| Formula | Symmetry | Case | Method | Remark | Computed VBM–CBM gap [eV] | measured |
|---|---|---|---|---|---|---|
| Sc2O3 (scandium oxide) | R-3c | - | LDA | - | 4.11 | Sc2O3 (Ia-3): band gap = 6.0 eV (approximate) |
| SrCd2P2 (strontium cadmium phosphide) | - | (0001) thin film, around 15 Å in thickness, indices relative to the ordered structure's axes, outermost Cd exchanged for Mg | HSE06@PBE | - | 1.82 | - |
| ordered AlAs0.5Sb0.5 | P3m1 | (11-20) facet, 8.4-Å-thick slab | HSE06 | - | 2.00 | - |
| TiWO4 | I-4m2 | (100) surface, 3.9 Å film | AM05 | - | 0.00 | - |
| K2Ag4S3 (potassium silver sulfide) | C2/m | - | PBE0 | - | 1.56 | - |
| Hf2GeSiO8 | I-4m2 | - | PBE | - | 4.84 | - |
| KLi2PS4 | I-42m | - | PBEsol | - | 2.42 | - |
| ordered Hf0.5Ti0.5Si | - | (100) thin film, around 7 Å in thickness, indices relative to the ordered structure's axes, outermost Ti exchanged for Ta | LDA | - | 0.00 | - |
| CdCO3 | Pnma | - | HSE06@PBE | - | 4.64 | - |
| LaTaO4 (lanthanum tantalum oxide) | P2/c | (010) facet, 11.3-Å-thick slab | r2SCAN | - | 4.42 | - |
| ordered Cd0.5Zn0.5Te | P3m1 | - | PBE0@PBE | - | 2.19 | - |
| scheelite-type PbWO4 | I41/a | (001) surface, 11.6 Å film | PBE | - | 3.40 | bulk PbWO4 (I41/a): optical gap = 3.8 eV (Urbach fit of room-temperature absorption edge) |
| 1T-HfS2 | - | nanosheet, 1 layer thick | PBE+D3(BJ) | - | 1.21 | bulk HfS2 (P-3m1): band gap = 1.96 eV |
| ordered Hf0.75Zr0.25Se2 | C2/m | nanosheet, 2L | PBE0@PBE | - | 1.95 | - |
| Co3Al4 intermetallic | Cm | (010) facet, 5.4-Å-thick slab | LDA | - | 0.00 | - |
| Pb6S3SeTe2 | C2/m | (100) facet, 13.2-Å-thick slab | HSE06 | - | 1.46 | - |
| AlGa3P3As | Amm2 | - | PBEsol0 | - | 2.57 | - |
| PtPdGe2 (platinum palladium germanide) | Pmn21 | (100) facet, 3.7-Å-thick slab | r2SCAN | - | 0.00 | - |
| NaGeTaO5 | C2/c | - | PBE0 | - | 5.82 | - |
| AuSn2Sb2 | C2/c | - | r2SCAN | - | 0.00 | - |
| GeSb2Se2Te2 | R3m | nanosheet, 1 layer thick | HSE06 | doubtful: the step to a band edge, which was taken from another method's bands, may not hold here | 0.30 | - |
| CaFe2P2 (calcium iron phosphide) | I4/mmm | (101) facet, 3.6-Å-thick slab | PBE | doubtful | 0.00 | - |
| Ta3Nb3As5P | Cm | - | r2SCANh | - | 0.00 | - |
| AuS (gold sulfide) | P63mc | (10-10) facet, 9.9-Å-thick slab | PBEsol | - | 0.00 | - |
| rock-salt SrTe | Fm-3m | (110) surface, 7.1 Å film | PBE | - | 0.99 | bulk SrTe (Fm-3m): smallest direct gap = 3.6 eV (optical spectroscopy) |
| TaW intermetallic | Pm-3m | (110) facet, 6.9-Å-thick slab | LDA | - | 0.00 | - |
| BiSbTe3 | R3m | sheet, 3 layers | r2SCAN+D3(BJ) | - | 0.47 | - |
| SnGeSb4Te8 | Cm | sheet, 2 layers | PBE+D3 | - | 0.00 | - |
| SrSiN2 | P21/c | (010) facet, 3.6-Å-thick slab | HSE06@PBE | - | 2.57 | bulk SrSiN2 (P21/c): optical gap = 4.2 eV (roughly, at an unstated temperature) |
| α-quartz GeO2 | P3221 | (0001) surface, 9.5 Å film | r2SCAN | - | 4.21 | bulk GeO2 (hexagonal, quartz type, P3121): band gap = 6.6 eV |
| Sb2AsPO10 | C2 | - | mBJ | - | 3.73 | - |
| K2S3 | Cmc21 | - | HSE06+D3(BJ) | - | 2.37 | - |